NbTaSi₃C₅ (space group P3m1, #156) | SevenNet-l3i5 (machine-learned potential) | lowest optical phonon at the zone centre (negative if imaginary) 61.08 cm⁻¹
AlB2-type NbB₂ (space group P6/mmm, #191) | HSE12s | calculated band gap 0.00 eV [experimental value: band gap = 0 eV (a metal, no gap)]